DFT results

Compound; Symmetry; System; Method; Remark; Result; experiment
Sn₂TeSe₆; No. 162; -; MACE-MPA-0+D3(BJ) (machine-learned potential); -; "G_H 14.83 GPa; VRH-averaged elastic modulus E 38.33 GPa; C11 86.54 GPa; C12 29.60 GPa; C13 14.14 GPa; C33 30.60 GPa"; -
Pd₃V; No. 69; -1% biaxial strain in the (001) plane; PBEsol; -; "mean density of states in a window of roughly ±0.4 eV centred on E_F 0.825 states/eV per atom; maximum atom-resolved spin moment 0.822 Bohr magnetons; strain energy E_s 2.356 meV per atom; ⟨σ_∥⟩ (tension positive) -2.707 GPa"; -
TmBi2O4Cl; P4/mmm; -; PBEsol; -; volume per atom 16.2 A^3/atom; volume = 16.29 Å³/atom (diffraction)
NiBaO₂; No. 152; spins up-up-down; r2SCANh; -; calculated E_g 1.96 eV; -
AlNi₂Ti; No. 225; -0.8% biaxial strain in the (001) plane; PBEsol; -; calculated E_g 0.00 eV; unstrained AlNi2Ti (Heusler, Fm-3m): band gap = 0 eV (a metal, no gap)
Ru₂BaSb₂; No. 139; -; SG4; -; volume per atom 23.2 A^3/atom; -
Sn₃STe₂; No. 8; -; N12; -; volume per atom 29.6 A^3/atom; -
Pd₃AgNb₆; No. 38; -; PET-OMat-S (machine-learned potential); -; K_0 161 GPa; -
β-tetrathiafulvalene (C₆H₄S₄); -; at 1 GPa; rVV10; -; volume per atom 13.3 A^3/atom; C6H4S4 (P-1) at ambient pressure: volume = 14.46 Å³/atom (100 K, diffraction)
KCl; -; -; r2SCAN; -; "Voigt-Reuss-Hill Poisson ratio ν_VRH 0.271; longitudinal wave velocity of the polycrystalline aggregate 4.107 km s⁻¹; transverse wave speed c_T in a polycrystalline solid 2.302 km s⁻¹; Debye temperature from elastic constants 242.5 K"; Poisson's ratio = 0.27 (sylvite, isotropic polycrystal average), longitudinal speed of sound = 4.11 km/s (sylvite, polycrystal, pore-free evaporite rock, mean value), transverse speed of sound = 2.19 km/s (300 K, isotropic average from single-crystal constants), Debye temperature = 230 K (low-temperature value)
Sc₂MgN; No. 194; -; AM05; -; mean density of states in a window of roughly ±0.2 eV centred on E_F 0.991 states/eV per atom; -
Cr4SnS8; F-43m; spins tetrahedral; PBEsol; -; avg. NN distance r_NN 2.366 Å; -
B₃Al₅As₃P₅; No. 160; -; HISS; -; calculated E_g 1.64 eV; -
BeCu2SiTe4; I-42m; -; PBEsol; doubtful: the gap is so narrow that the bands may be crossed or inverted; calculated E_g 0.04 eV; -
BaTeCl₆; No. 5; -; PBEsol; -; volume per atom 30.2 A^3/atom; -
NaHSe; No. 99; -; M06-HF; doubtful: differences from other cells or methods may come from unequal k-meshes, smearings or other settings; calculated E_g 6.82 eV; -
CsZnBi; P4/nmm; -; PBEsol+D3(BJ); -; mean density of states in a window of roughly ±0.2 eV centred on E_F 0.109 states/eV per atom; -
Bi₅Ga; No. 15; at 6 GPa; SOGGA; -; mean density of states in a window of roughly ±0.4 eV centred on E_F 0.517 states/eV per atom; -
stannite-type CdCu₂GeTe₄; -; +3% shear strain between [110] and [001]; r2SCAN; -; "avg. NN distance r_NN 2.607 Å; shortest Cd nearest-neighbour distance 2.836 Å; maximum first-shell bond length around cadmium 2.846 Å"; -
FeGe2; I4/mcm; +0.75% uniaxial strain along [001]; WC; -; net magnetization 0.40 μ_B/atom; -
MgS; No. 63; -; LDA; -; reciprocal of the direction-averaged inverse hole effective mass 0.763 mₑ; -
InScPt2Ga2; P-3m1; -; PBEsol; -; mean density of states in a window of roughly ±0.2 eV centred on E_F 0.449 states/eV per atom; -
Zn₅Mg₂S₇; No. 160; -; HSE06; -; volume per atom 20.7 A^3/atom; -
Cu₂YO₄; No. 88; +1.5% biaxial strain in the (001) plane; PBEsol+DMFT; -; "maximum long-time d-shell magnetic moment in the paramagnetic phase 0.330 Bohr magnetons; largest equal-time local magnetic moment of any d shell 0.864 Bohr magnetons; quasiparticle mass renormalization 2.151"; -